Calculated properties

Compound & Symmetry & System & Theory & Remark & Result & measured \\
\hline
monoclinic Pt$_{2}$Ni$_{2}$GeSi$_{3}$ & No. 6 & (100)-plane biaxial strain: +1.6% & DFT-LDA & - & computed band gap 0.00 eV & - \\
cubic CuAg & No. 221 & - & PET-OMat-S (machine-learned potential) & - & volume 14.8 Å³ per atom & - \\
MgGa5 & P-6m2 & - & DFT-LDA & - & energy of formation 0.05 eV per atom & - \\
trigonal SnP & No. 164 & - & GGA-PBEsol & - & bulk modulus 49 GPa & - \\
trigonal ordered In$_{0.5}$Ga$_{0.5}$As & No. 156 & (11$\bar{2}$0)-plane biaxial strain: +1.5% & GFN1-xTB (tight binding) & - & energy relative to the unstrained cell 3.697 meV/atom; mean in-plane stress, positive in tension 1.574 GPa & - \\
cubic ordered Sn$_{0.125}$Si$_{0.375}$Ge$_{0.5}$ & No. 215 & (001)-plane biaxial strain: +1% & GFN1-xTB (tight binding) & without LO-TO splitting & top optical phonon 328 cm⁻¹ & - \\
orthorhombic Nb$_{3}$WO$_{8}$ & No. 71 & P = 20 GPa & GGA-PBEsol & - & longest distance from Nb to its first shell of neighbours 2.037 Å; change in volume -6.291 % & - \\
monoclinic ZrSi$_{3}$O$_{8}$ & No. 5 & +4.5% shear deformation between [010] and [100] & PET-OMat-S (machine-learned potential) & - & energy relative to the unstrained cell 3.237 meV/atom; shear stress 1.195 GPa & - \\
InSbSe$_{3}$ & - & isolated sheet, at the lattice parameters of BiSbSe$_{3}$ & rev-vdW-DF2 & doubtful & ionization potential 5.69 eV & - \\
tetragonal Mn$_{2}$PtNi$_{5}$ & No. 123 & -2% strain applied along the [100] axis & GGA-PBEsol & - & volume 11.4 Å³ per atom & - \\
trigonal MnFeNi & No. 156 & -2.25% strain along the [0001] axis, no transverse cell relaxation & GGA-PBEsol & - & computed band gap 0.00 eV & - \\
monoclinic PtIrNi$_{2}$Si$_{4}$ & No. 6 & - & PET-OMat-S (machine-learned potential) & without LO-TO splitting & top optical phonon 406 cm⁻¹ & - \\
trigonal MoVC & No. 156 & at the lattice parameters of TaVC & GGA-PBE & - & resistivity times mean free path, ρλ (in the basal plane) 11.12 10⁻¹⁶ Ω m²; resistivity times mean free path, ρλ (along c) 8.780 10⁻¹⁶ Ω m² & - \\
NbSnTe4 & P3m1 & +1.5% biaxial strain in the (0001) plane & rVV10 & - & strain normal to the (0001) plane -1.630 % & - \\
hexagonal-diamond Ge & - & (10$\bar{1}$0)-plane biaxial strain: -2.4% & Tersoff (force field) & - & volume 21.8 Å³ per atom & unstrained Ge (Fd-3m): volume = 22.63 Å³/atom (diffraction) \\
cubic MgZnPt$_{6}$O$_{8}$ & No. 200 & - & GGA-PBE & - & volume 12.1 Å³ per atom & - \\